First-principles data

## Al1 In1 N1 Sb1 (P3m1)
r²SCAN results
V/N: 20 Å3/atom

## Al2 Ga4 In1 Sb7 (R3m), -4.5% biaxial strain in the (0001) plane
PET-OMAD-S (machine-learned potential) results
V/N: 28 Å3/atom

## 3R-NbS2 (R3m)
GFN1-xTB (tight binding) results
remark: doubtful: it relaxed to a cell whose proportions differ from the given one's by over 8%
V/N: 16 Å3/atom

## Ga2 Ge1 O6 Si1 (P31m), at 9 GPa
GGA-PBEsol results
V/N: 11 Å3/atom

## Cs2 F6 Ga1 K1 (Fm-3m)
PET-OMat-S+D3(BJ) (machine-learned potential) results
V/N: 19 Å3/atom

## wurtzite CdTe
vdW-DF3-opt2 results
V/N: 35 Å3/atom
expt.: CdTe (F-43m): volume 34.01 Å³/atom (diffraction)

## Al4 Cu1 Ni2 (C2/m)
r²SCAN results
V/N: 13 Å3/atom

## Mo1 N6 W5 (P3m1)
optB88-vdW results
V/N: 12 Å3/atom

## S4 Se2 Ti1 Zr2 (P3m1)
SevenNet-l3i5+D3(BJ) (machine-learned potential) results
V/N: 22 Å3/atom

## Hg1 Ir7 (Fm-3m)
GGA-PBEsol results
V/N: 15 Å3/atom

## Ag3 Ga2 In1 Se6 (I-4)
HSE results
V/N: 26 Å3/atom

## Al6 Cu1 Ni1 Pt2 (Amm2)
GGA-PBEsol results
V/N: 14 Å3/atom